Simulation summary

HSE06 predicts that CoRu2Mo(11-20) surface (#187) (t_film = 8.1 Å) has a magnetization M of 0.73 μB per atom.
PBEsol predicts that ScLaO3 (#11) has a conduction-band effective mass of 0.74 m_0.
MACE-MPA-0 (machine-learned potential) gives Ta_W (site 5 of 5) in CuIr5MoW5 (#6) (on 1 of 10 sublattice sites) a substitutional energy of -0.59 eV.
PBEsol predicts that AlCo2Ta (#225) has a density of states within about 0.4 eV of the Fermi energy of 0.541 states/eV per atom, a DOS spin polarization near EF of 0.30 %, a largest local spin magnetic moment μ_spin of 0.980 μ_B, a MCA energy (positive for easy-axis anisotropy) of 0.000 meV atom⁻¹, a K_MCA (> 0 for an easy axis) of 0.000 MJ/m³ and an orbital magnetic moment of the most magnetic element of 0.053 μ_B. When AlCo2Ta (Fm-3m) is measured, the ordered moment is 0.75 μB (for Co).
AM05 gives Mo_Ga in chalcopyrite GaCuSe2 (x_Mo = 25%) a total magnetization of the cell of 0.928 μ_B and a largest local spin magnetic moment μ_spin of 0.732 μ_B.
PBEsol predicts that substitutional vanadium on the Si site in La2SiO5 (#14) (on 1 of 4 sublattice sites) has a substitutional energy of 2.04 eV.
TM predicts that AgAuPdLa(11-20) surface (#160) (t_film = 11.5 Å) has a density of states within about 0.2 eV of the Fermi energy of 0.475 states/eV per atom.
OFR2 predicts that Nb3V3Fe2 (Fmmm) (remark: doubtful: it includes the strain energy of another functional's geometry) has a mixing enthalpy with respect to P4/mmm Nb3Fe and P4/mmm V3Fe of 102.5 meV atom⁻¹.
HSE06 gives TiBaO3 (#15) an E_form of -3.18 eV atom⁻¹. Experimentally, TiBaO3 (P4mm) has a formation enthalpy of -1660 kJ/mol (298 K, Barin's thermochemical tables).
PBEsol predicts that Co2FeMn (#119) (remark: doubtful) has a K0 of 197 GPa.
PET-OMat-S (machine-learned potential) predicts that LaRh2NiGa4 (R-3m) (remark: without LO-TO splitting) has a highest optical phonon frequency at Γ of 210 cm⁻¹.
r2SCAN gives v_Li⁰ in TiTl2LiCl6 (#148) (periodic cell with 40 atoms) a DOS spin polarization near EF of 99.32 %, a total magnetization of the cell of 3 μ_B and a largest local spin magnetic moment μ_spin of 0.698 μ_B.
PET-OMat-S (machine-learned potential) gives Fe_Cr in C15 Cr2Nb (on 1 of 16 sublattice sites) a substitutional energy of 0.08 eV.
LDA gives Ni3Si4(11-20) surface (#166) (t_film = 9.0 Å) a density of states within about 0.2 eV of the Fermi energy of 0.355 states/eV per atom.
r2SCAN gives In_Mn⁰ (site 1 of 2) in GaMn2InO6 (#146) (periodic cell with 40 atoms) a mean outward relaxation of the nearest neighbours around the defect of 0.178 Å and a maximum host-atom displacement Δr_max of 0.229 Å.
N12-SX gives the (110) surface of Zn2SeTe (I-42d) (10.4 Å film) an ionization potential (IP) of 5.78 eV.
HISS gives SrGeOSe2 (#19) a computed Eg (direct) of 3.990 eV and a mh* (harmonic average over directions) of 0.849 m_0. When it is measured, the band gap is 3.16 eV (UV-vis diffuse reflectance).
LDA predicts that Bi2CoTi4(101) surface (#140) (t_film = 4.4 Å) has a density of states within about 0.2 eV of the Fermi energy of 1.361 states/eV per atom.
HSE06 predicts that Ga2AgPd8(110) surface (#12) (t_film = 3.8 Å) (remark: doubtful: it includes the strain energy of another functional's geometry) has a γ_surf of 1.43 J/m².
HSE06 predicts that Ag2RhSr4(110) surface (#12) (t_film = 8.8 Å) has a work function φ of 2.40 eV.
HISS gives YSeO3F (#14) a computed widest band gap in the vicinity of the Fermi level of 6.668 eV and a computed ε(lowest unoccupied) − ε(highest occupied) of 6.668 eV.
SCAN predicts that v_Nb⁰ (site 2 of 3) in Cr3WNb4N4 (#38) (periodic cell with 24 atoms) has a density of states within about 0.4 eV of the Fermi energy of 0.394 states/eV per atom.
optB88-vdW gives v_Ti⁰ in Al2Ti (#194) (36-atom supercell, Ti-rich conditions) (remark: doubtful: it includes the strain energy of another functional's geometry) a defect formation enthalpy ΔHf of 2.62 eV.
AM05 gives Zr_Y (6-fold site) in Y2MgO4 (#74) (on 1 of 8 sublattice sites) (remark: doubtful) a total magnetization of the cell of 0.049 μ_B and a largest local spin magnetic moment μ_spin of 0.015 μ_B.
HISS predicts that Ge5S2SeTe2(010) surface (#8) (t_film = 4.0 Å) has a computed Eg (direct) of 1.767 eV.
vdW-DF-cx predicts that MgAs2 (#33) has a computed Eg of 1.22 eV.
r2SCAN predicts that Fe4Mn(0001) surface (#166) (t_film = 4.0 Å) has a computed Eg of 0.00 eV.
r²SCAN+D3(BJ) gives Va_V⁰ (8-fold site) in V3O7 (#59) (40-atom supercell, O-rich conditions) (remark: doubtful) a defect formation enthalpy ΔHf of 0.75 eV.
HSE06 predicts that Pd2HfP2 (#164) (remark: doubtful: it includes the strain energy of another functional's geometry) has an E_form of -0.88 eV atom⁻¹.
r2SCAN predicts that the (11-20) surface of GaPbIO6 (P312) (5.2 Å film) has a γ_surf of 0.88 J/m².
PBEsol predicts that Mn_Cu in ZrCuNaS3 (#63) (on 1 of 6 sublattice sites) has a computed ε(lowest unoccupied) − ε(highest occupied) of 0.000 eV.
optB86b-vdW predicts that v_Ag⁰ in Zn4AgBa2Ge3 (#115) (periodic cell with 40 atoms) has a density of states within about 0.4 eV of the Fermi energy of 0.324 states/eV per atom.